DFT results

DFT (r2SCAN) predicts that a (012)-oriented orthorhombic Nb8Fe surface [Fmmm, No. 69] (no spin) has a specific surface energy of 2.45 J m-2.
DFT (r2SCAN) gives cubic ZnRh2O4 [Fd-3m, No. 227] a V/N of 11.1 Å3/atom. Experimentally, ZnRh2O4 (Fd-3m) has a volume of 11.12 Å³/atom (diffraction).
DFT (r2SCAN) predicts that cubic Y12Pd6Al [Im-3, No. 204] has a V/N of 25.9 Å3/atom.
r²SCAN+rVV10 gives orthorhombic AuAlTe2 [Ibam, No. 72] an E_f of -0.34 eV per atom.
DFT (r2SCAN) gives orthorhombic Y2TeSe2 [Immm, No. 71] an E_f of -2.02 eV per atom.
r²SCAN with independent particles and HSE06's gap, at long wavelengths gives spinel ZnIn2O4 (gap: HSE06, wavelength: 532, thickness: 500) a n(0) (IPA) of 1.97 and a Δn(ω→0) in the IPA of 0.000.
DFT (r2SCAN) gives rhombohedral Ca4CdS5 [R3m, No. 160] a net magnetization of 0.00 μB per atom.
DFT (r2SCAN) predicts that orthorhombic CaPtGa [Pnma, No. 62] has an E_f of -0.99 eV per atom.
HSEsol predicts that orthorhombic CsEr3Se5 [Pnma, No. 62] has an E_f of -2.10 eV per atom.
Boltzmann equation in r²SCAN gives orthorhombic EuGd2Te4 [Pnma, No. 62] (temperature: 300) a mean fractional phonon linewidth ⟨Γ/ω⟩ at room temperature from r²SCAN of 2.3 % and a relative coherence contribution to the lattice thermal conductivity at room temperature (r2SCAN) of 19.77 %.
DFT (r2SCAN) gives rhombohedral ZrTiN2 [R-3m, No. 166] a relative spread of the superconducting gap over the Fermi surface (r2SCAN, with any SOC correction) of 39 %, a clean-limit λ_L (r2SCAN, SOC-corrected where applicable) of 36 nm, a coherence length ξ of the defect-free superconductor from r2SCAN, with any correction for spin-orbit interaction of 43 nm, a λ_ep⟨(ħω)²⟩ in r²SCAN, including any correction for spin–orbit coupling of 1182 meV² and a logarithmic average phonon frequency ω_log of 29.7 meV.
hybrid DFT (HSE06) gives tetragonal Ag2GaBSe4 [I-4, No. 82] an E_f of -0.37 eV per atom.